Calculated properties

compound & symmetry & case & functional & remark & volume [Å³/atom] & measured \\
\hline
ZrSi & P21/m, monoclinic & - & MS-PBEl & - & 17.6 & ZrSi (Cmcm): volume = 17.49 Å³/atom (diffraction) \\
AuSi & Immm, orthorhombic & - & PBEsol & - & 17.4 & - \\
Ba3Lu2O7 & I4/mmm, tetragonal & - & HSE06 & - & 16.9 & - \\
cubic perovskite CsMgCl3 & Pm-3m & - & BEEF-vdW & - & 27.5 & - \\
W4Si3Ge5 & Imm2, orthorhombic & P = 5 GPa & HSE06 & - & 14.0 & - \\
Y2PdGe & Amm2, orthorhombic & - & OFR2 & - & 22.3 & - \\
AgCuAl2S4 & I-4, tetragonal & - & r2SCAN & - & 19.7 & - \\
LuScS2Cl2 & Pmm2, orthorhombic & - & SCAN+rVV10 & - & 24.0 & - \\
TiMoZnAl & Pmmm, orthorhombic & - & SevenNet-0 (machine-learned potential) & - & 15.2 & - \\
Sc2Se2Te & Immm, orthorhombic & - & PET-OMat-S (machine-learned potential) & - & 27.2 & - \\
Mg6SnPbNF & F-43m, cubic & - & LDA & - & 17.2 & - \\
L12 TiPt3 & Pm-3m, cubic & - & PET-OMat-S (machine-learned potential) & - & 15.3 & volume = 14.80 Å³/atom (diffraction) \\
ZrTaC & C2/m & - & HSE06 & - & 15.3 & - \\
α-PbO & P4/nmm & +0.8% uniaxial strain along [100] & r2SCAN+rVV10 & - & 19.8 & unstrained PbO (P4/nmm): volume = 19.64 Å³/atom (diffraction) \\
rock-salt MgSe & - & - & r2SCAN+D3(BJ) & - & 20.1 & - \\
CsRbCd2P2 & P4mm, tetragonal & biaxially strained by -1.6% in the (001) plane & rev-vdW-DF2 & - & 28.6 & - \\
Hf2Ta2Al3 & P6/mmm, hexagonal & - & SCAN & - & 17.3 & - \\
Pd2CuSn & I4/mmm & -4.5% biaxial strain in the (010) plane & r2SCAN+SOC & - & 15.1 & - \\
MoRh & P4/mmm, tetragonal & - & r2SCAN & - & 14.5 & - \\
Fe2CoNi5 & P2/m & - & PBEsol & - & 10.6 & - \\
SnHfO3 & R3m & - & SevenNet-0 (machine-learned potential) & - & 14.6 & - \\
La3SnN & Imm2, orthorhombic & - & BLYP & doubtful: it relaxed to a cell whose proportions differ from the given one's by over 8% & 30.7 & - \\
TiMo5 & P-3m1, trigonal & - & AM05 & - & 15.2 & - \\
Sn6SiO8 & F-43m, cubic & - & MACE-MPA-0 (machine-learned potential) & - & 19.0 & Sn6SiO8 (P63mc): volume = 18.77 Å³/atom (diffraction) \\
D019 WCo3 & P63/mmc, hexagonal & -3% [0001] uniaxial strain & r2SCAN & - & 11.1 & unstrained WCo3 (P63/mmc): volume = 11.69 Å³/atom (diffraction) \\
PdAuPtSn2 & P3m1 & - & PET-OMat-S (machine-learned potential) & - & 20.2 & - \\
Zn2GeO4 & Imma & - & r2SCAN+rVV10 & - & 10.3 & Zn2GeO4 (R-3): volume = 13.41 Å³/atom (diffraction) \\
Zr2SiSb3 & P-4m2 & - & r2SCAN-L & - & 22.3 & - \\
NaBC & P-6m2, hexagonal & - & HSE06 & - & 9.5 & - \\
AuAlS2 & R-3m, rhombohedral & - & PBEsol & - & 19.1 & - \\
K2InGaS4 & I-4 & - & HSE06 & - & 27.6 & - \\
In4GaP3Sb2 & R3m, rhombohedral & biaxially strained by -0.8% in the (11-20) plane & PET-OMAD-S (machine-learned potential) & - & 27.5 & - \\